DFT results

When ordered CdSe0.5Te0.5 (space group P-4m2) (+2% uniaxial strain along [100]) is calculated with LDA, the mean atomic volume is 30.6 Å³ per atom.
When bismuth telluride (space group P-3m1) (-1% biaxial strain in the (0001) plane) is calculated with rev-vdW-DF2, the mean atomic volume is 35.4 Å³ per atom. In the lab, unstrained Bi2Te3 (R-3m) shows a volume of 33.87 Å³/atom (diffraction).
When Re1 S4 Sn1 (space group C2/m) (at 2 GPa) is calculated with rVV10, the mean atomic volume is 20.2 Å³ per atom.
When Co5 Pt4 (space group I4/mmm) is calculated with PET-OMat-S (machine-learned potential), the mean atomic volume is 13.1 Å³ per atom.
We ran r2SCAN on Mg1 Ru3 Ta8 (space group P4/mmm) and found that its mean atomic volume is 17.0 Å³ per atom.
When Na2H16SO12 (space group P-1) (+1.5% biaxial strain in the (001) plane) is calculated with PET-OMat-S+D3(BJ) (machine-learned potential), the mean atomic volume is 8.6 Å³ per atom. In experiments on unstrained Na2H16SO12 (P-1), the volume is 8.45 Å³/atom (293 K, diffraction).
When Nb1 Pt2 Se8 Sn1 (space group P2/m) is calculated with rVV10, the mean atomic volume is 24.0 Å³ per atom.
We ran r2SCAN on Fe3 O5 Sr2 (space group Cmmm) (spins alternating (001) planes) and found that its mean atomic volume is 13.8 Å³ per atom.